Computed values

Task: estimate the r²SCAN result for SiGe (space group Imm2) (at 1.5 GPa).
Answer: V/N 22.1 Å³/atom

Task: estimate the HSE result for rhombohedral ordered ZrSi₁.₅Ge₀.₅C₂ (space group R3m) (at a pressure of 6 GPa).
Answer: V/N 14.0 Å³/atom

Q: What does r2SCAN+rVV10 give for LiFeHf2O6 (space group R3)?
A: The V/N is 11.2 Å³/atom.

Q: What does HISS give for orthorhombic SrMgPdSnGe (space group C222₁)?
A: The V/N is 22.9 Å³/atom.

Q: What does r²SCAN give for cubic ScCu₄In (space group F4̄3m)?
A: The V/N is 14.4 Å³/atom.

Task: estimate the optB88-vdW result for tetragonal Mg₂PbSiSb₄ (space group I4̄) (under biaxial strain of +1.6% in the (001) plane).
Answer: V/N 34.3 Å³/atom

Task: estimate the r²SCAN result for trigonal GaAlNP (space group P3m1).
Answer: V/N 15.5 Å³/atom

Q: What does r2SCAN+rVV10 give for wolframite-type nickel molybdate (space group P2/c) (remark: not the ground state)?
A: The V/N is 10.4 Å³/atom.

Q: What does r²SCAN give for wurtzite beryllium oxide (space group P6₃mc) (under biaxial strain of -1% in the (101̄0) plane)?
A: The V/N is 6.8 Å³/atom.
When unstrained BeO (P63mc) is measured, the volume is 6.90 Å³/atom (diffraction).

Q: What does PET-OMAD-S (machine-learned potential) give for trigonal In₃Al₃P₅As (space group P3m1)?
A: The V/N is 23.2 Å³/atom.

Task: estimate the PET-OMat-S (machine-learned potential) result for tetragonal Rb₃TlCl₄ (space group I4/mmm) (under biaxial strain of +1.5% in the (100) plane).
Answer: V/N 37.7 Å³/atom

Task: estimate the r²SCAN result for IrRh3 (space group P4/mmm).
Answer: V/N 13.8 Å³/atom

Task: estimate the HSE12s result for orthorhombic Nb₂PdSi₂ (space group Immm) (uniaxial [100] strain of -1.5%).
Answer: V/N 14.9 Å³/atom

Task: estimate the PET-OMAD-S (machine-learned potential) result for BaCaSiBi (space group Pmmm).
Answer: V/N 29.7 Å³/atom

Task: estimate the PET-MAD-S 1.6 (machine-learned potential) result for rhombohedral Y₂In₂AlN₅ (space group R3̄m).
Answer: V/N 12.5 Å³/atom

Q: What does PET-OMat-S (machine-learned potential) give for C40 chromium disilicide (space group P6₂22)?
A: The V/N is 11.9 Å³/atom.
Experimentally, it has a volume of 12.02 Å³/atom (diffraction).

Task: estimate the PET-OMat-S+D3(BJ) (machine-learned potential) result for Al2Te5 (space group Cmc21).
Answer: V/N 31.4 Å³/atom

Q: What does r²SCAN give for monoclinic Sc₆Sn₂SiTe₃ (space group C2/m) (at a pressure of 1.5 GPa)?
A: The V/N is 24.4 Å³/atom.

Q: What does r²SCAN give for orthorhombic SnPbGeSi (space group I2₁2₁2₁)?
A: The V/N is 29.0 Å³/atom.

Task: estimate the GGA-PBEsol result for Be3Zn2SeTe4 (space group R3m) (-1.5% uniaxial strain along [11-20]).
Answer: V/N 23.0 Å³/atom

Task: estimate the GGA-PBEsol result for rhombohedral AuInS₂ (space group R3̄m) (uniaxial [0001] strain of -1%).
Answer: V/N 23.4 Å³/atom

Task: estimate the GGA-PBEsol result for tetragonal AcSBr (space group P4/nmm) (uniaxial [001] strain of -1.2%).
Answer: V/N 30.5 Å³/atom

Task: estimate the r²SCAN result for cubic Zr₄Rh₄Bi₃Sb (space group P4̄3m).
Answer: V/N 21.6 Å³/atom

Task: estimate the MS-B86bl result for orthorhombic CrAu₂ (space group Fmmm).
Answer: V/N 16.3 Å³/atom

Task: estimate the GGA-PBEsol result for tetragonal W₂MoPd (space group P4/mmm).
Answer: V/N 15.3 Å³/atom

Task: estimate the GGA-PBEsol result for Mg2CdZn3Te6 (space group P3m1).
Answer: V/N 30.7 Å³/atom

Q: What does rSCAN give for ZnYScAl (space group F-43m)?
A: The V/N is 21.0 Å³/atom.

Task: estimate the r2SCAN+SOC result for tetragonal Hf₂GeSb₃ (space group P4̄m2).
Answer: V/N 22.3 Å³/atom

Q: What does r2SCAN+D3(BJ) give for tetragonal YZrN₂ (space group P4/mmm)?
A: The V/N is 13.1 Å³/atom.

Q: What does r2SCAN+SOC give for ReB2-type ruthenium diboride (space group P6₃/mmc)?
A: The V/N is 8.9 Å³/atom.
Measurements on RuB2 (Pmmn) find a volume of 8.97 Å³/atom (diffraction).

Task: estimate the PBE0 result for YAgTe2 (space group Pmm2).
Answer: V/N 28.8 Å³/atom

Q: What does HSE give for cubic cesium silver bismuth bromide (space group Fm3̄m) (at a pressure of 2 GPa)?
A: The V/N is 34.5 Å³/atom.